Compound & Symmetry & System & Functional & Volume [A^3/atom] & measured \\
\hline
Cs₄GeO₄ & P1̄ & - & DFT-r2SCAN & 24.4 & - \\
MgIrGe & Pnma & - & DFT-PBEsol & 16.2 & - \\
elpasolite Cs2NaLuCl6 & Fm-3m & - & r2SCAN+rVV10 & 29.4 & - \\
Hg4SF6 & P42/nmc & - & DFT-r2SCAN & 16.7 & - \\
Ac₃Y & Pm3̄m & - & DFT-PBE & 41.7 & - \\
Mo₃Hf₂C₄ & C2/m & - & DFT-PBEsol & 12.0 & - \\
AgYTe₂ & P4̄2₁m & - & DFT-r2SCAN & 29.9 & - \\
Ti₂PbBaO₆ & Pmm2 & - & DFT-r2SCAN & 13.0 & - \\
anticotunnite rubidium sulfide & - & - & r2SCAN+rVV10 & 34.1 & Rb2S (Fm-3m): volume = 37.31 Å³/atom (diffraction) \\
NbRh3B & Pm-3m & - & DFT-r2SCAN & 13.5 & - \\
Si₇P₆S₂ & Immm & - & DFT-r2SCAN & 24.3 & - \\
PtW & Pmma & ISPIN = 1 & r2SCAN+rVV10 & 15.1 & - \\